{"formula": "VIrSi2", "sg": "Pmc21", "xc": "PBEsol", "remark": "doubtful: the average over energy may be far from the value at the Fermi level itself, and can even change the other way", "DOS near EF (about ±0.2 eV) [states/eV per atom]": 0.494}
{"formula": "Li3La", "sg": "P4/mmm", "xc": "r2SCAN", "DOS near EF (about ±0.2 eV) [states/eV per atom]": 1.475, "average electron speed at the Fermi level [10⁵ m/s]": 1.887}
{"formula": "C15 ZrMo2", "case": "-1.6% uniaxial strain along [110]", "xc": "r2SCAN", "DOS near EF (about ±0.2 eV) [states/eV per atom]": 0.510, "E(ε) − E(0) [meV atom⁻¹]": 2.744, "uniaxial stress (+ tensile, − compressive) [GPa]": -2.919}
{"formula": "Mn2FeNi", "sg": "P2/m", "case": "-0.8% biaxial strain in the (001) plane", "xc": "PBE", "remark": "doubtful", "calculated band gap [eV]": 0.0}
{"formula": "CrN", "sg": "I4/mmm", "case": "+1.2% biaxial strain in the (001) plane", "xc": "LDA", "strain component in the direction normal to (001) [%]": -0.367}
{"formula": "AuTlSe2", "sg": "I-4m2", "xc": "optB88-vdW", "DOS near EF (about ±0.2 eV) [states/eV per atom]": 0.813, "average electron speed at the Fermi level [10⁵ m/s]": 3.682}
{"formula": "zinc-blende CdS", "sg": "F-43m", "case": "-0.75% biaxial strain in the (111) plane", "xc": "PBEsol", "remark": "without LO-TO splitting", "top zone-centre optical mode [1/cm]": 239, "lab value": "CdS (F-43m): highest zone-centre phonon 246 cm⁻¹ (film, 4.1 nm, 100 K, in situ resonant Raman)"}
{"formula": "YLuO3", "sg": "P-3m1", "xc": "r2SCAN", "remark": "doubtful: it includes the strain energy of another functional's geometry", "ΔEf [eV atom⁻¹]": -3.9}
{"formula": "Sr2MnSbO6", "sg": "I4/mmm", "xc": "PBE+U", "ΔEf [eV atom⁻¹]": -2.6}
{"formula": "Al3AsSb2", "sg": "P3m1", "case": "-3% biaxial strain in the (11-20) plane", "xc": "PBE", "softest optical mode frequency at q = 0 (negative if unstable) [1/cm]": 41.58}
{"formula": "Al5P3As2", "sg": "I-4m2", "xc": "PBEsol", "shear sound speed (polycrystalline) [km/s]": 3.835, "Debye temperature (elastic) [K]": 458.0}
{"formula": "TaVSe5", "sg": "I4mm", "case": "at 8 GPa", "xc": "PBEsol", "ρ_calc [g/cc]": 6.751, "⟨dNN⟩ [Å]": 2.332, "shortest V nearest-neighbour distance [Å]": 2.281, "maximum first-shell bond length around vanadium [Å]": 2.339, "volumetric strain [%]": -39.14}